Task: estimate the r2SCAN result for Se on the S site (site 3 of 3) in zirconium tin sulfide (Zr2SnS6) (P-3m1, No. 164) (1 in every 24 substituted) (remark: doubtful: it includes the strain energy of another functional's geometry).
Answer: ΔE_sub 0.38 eV

Q: What does PBEsol give for a (100)-oriented surface of chromium aluminum boride (Cr2AlB2) (Cmmm, No. 65) (7.3 Å slab)?
A: The vacuum work function is 4.28 eV.

Task: estimate the HSEsol result for Sb on the Sn site in intermetallic Ti5Sn3 (P63/mcm, No. 193) (1 in every 12 substituted).
Answer: DOS near EF (about ±0.4 eV) 0.509 states/eV per atom

Task: estimate the PBEsol result for ordered Hg0.25Zn0.75S (11-20) (P3m1, No. 156) (9.6 Å slab).
Answer: conduction band minimum below the vacuum level 4.19 eV

Task: estimate the r2SCAN result for intermetallic Au4Cu2Zn3 (010) (C2/m, No. 12) (3.8 Å slab) (remark: doubtful).
Answer: DOS near EF (about ±0.2 eV) 0.346 states/eV per atom

Task: estimate the PET-MAD-S 1.6 (machine-learned potential) result for intermetallic Ir3Al4 (0001) (R-3m, No. 166) (13.5 Å slab).
Answer: γ_surf 1.71 J/m²

Q: What does PBEsol give for W on the Sc site in scandium zirconium nitride (ScZrN2) (P4/mmm, No. 123) (10% W doping)?
A: The DOS near EF (about ±0.4 eV) is 0.255 states/eV per atom.

Q: What does DD-PBE0 give for Te on the Br site (4-fold site) in cesium lithium bromide (CsLi2Br3) (P-4m2, No. 115) (1 in every 24 substituted)?
A: The calculated energy gap between occupied and unoccupied states is 3.114 eV, the total magnetic moment per cell is 1 Bohr magnetons and the maximum site-projected spin moment is 0.572 Bohr magnetons.

Task: estimate the r2SCAN+SOC result for intermetallic PtCuZn3 (001) (C2/c, No. 15) (8.7 Å slab) (remark: doubtful).
Answer: DOS near EF (about ±0.2 eV) 0.345 states/eV per atom

Q: What does revPBE0 give for magnesium gallium oxide (Mg3Ga2O6) (R3m, No. 160)?
A: The calculated width of the largest electronic gap close to EF is 4.993 eV and the calculated energy gap between occupied and unoccupied states is 4.993 eV.

Task: estimate the PET-OMat-S (machine-learned potential) result for intermetallic TiNbMnRu (110) (F-43m, No. 216) (8.6 Å slab).
Answer: γ_surf 2.47 J/m²

Q: What does vdW-DF2 give for intermetallic Sc2CoIn (110) (P4/mmm, No. 123) (8.9 Å slab)?
A: The DOS near EF (about ±0.2 eV) is 0.904 states/eV per atom, the electron spin polarization in an energy window around EF is 0.99 % and the maximum site-projected spin moment is 0.658 Bohr magnetons.

Task: estimate the r2SCAN+rVV10 result for Sc2NO (010) (C2/c, No. 15) (12.5 Å slab).
Answer: DOS near EF (about ±0.2 eV) 0.397 states/eV per atom

Task: estimate the optPBE-vdW result for Sr on the Y site in C15 YCo2 (12.5% Sr doping).
Answer: DOS near EF (about ±0.4 eV) 1.262 states/eV per atom, electron spin polarization in an energy window around EF -41.91 %, total magnetic moment per cell 11.8 Bohr magnetons and maximum site-projected spin moment 0.905 Bohr magnetons

Task: estimate the PBEsol result for a (001)-oriented surface of strontium magnesium germanide (SrMgGe3) (Cmcm, No. 63) (4.0 Å slab).
Answer: γ_surf 0.77 J/m²

Q: What does PET-MAD-S 1.6 (machine-learned potential) give for intermetallic TaCu2Zn3 (P4/mmm, No. 123)?
A: The formation enthalpy is -0.09 eV per atom.

Q: What does HSE06 give for a (100)-oriented surface of hafnium iron phosphide (HfFeP) (Pnma, No. 62) (15.5 Å slab)?
A: The DOS near EF (about ±0.2 eV) is 0.359 states/eV per atom.

Task: estimate the PBEsol result for a neutral H vacancy (next to 1 S) in Cs2H2SSe (P1, No. 1) (36-atom simulation cell).
Answer: total magnetic moment per cell 1 Bohr magnetons

Q: What does r2SCAN give for intermetallic SrAuBi (P63/mmc, No. 194)?
A: The lattice constant a is 4.854 Å and the cell length c is 8.837 Å.
Experiment gives it a = 4.792, c = 8.674 Å (295 K, X-ray diffraction).

Q: What does PBEsol give for a neutral Ba vacancy in LiBaOH (P4/nmm, No. 129) (32-atom cell, μi = μi(pure element))?
A: The formation energy is 6.80 eV.

Task: estimate the HISS result for titanium gold gallium carbide (Ti4AuGaC2) (P-6m2, No. 187).
Answer: DOS near EF (about ±0.4 eV) 0.391 states/eV per atom

Task: estimate the PBEsol result for a neutral Y vacancy in yttrium scandium indium nitride (Y2Sc2In3N7) (C2/m, No. 12) (42-atom cell, μi = μi(pure element)).
Answer: formation energy 8.37 eV

Task: estimate the r2SCAN result for a neutral P vacancy (6-fold site) in magnesium chromium phosphide (MgCr6P4) (P-6m2, No. 187) (33-atom cell, μi = μi(pure element)) (remark: doubtful: it relaxed to a cell whose proportions differ from the given one's by over 8%).
Answer: formation energy 4.28 eV

Q: What does r2SCAN give for a neutral C vacancy in cubic antiperovskite Fe3ZnC (35-atom simulation cell)?
A: The DOS near EF (about ±0.4 eV) is 0.667 states/eV per atom, the electron spin polarization in an energy window around EF is -52.20 %, the total magnetic moment per cell is 51.69 Bohr magnetons and the maximum site-projected spin moment is 2.585 Bohr magnetons.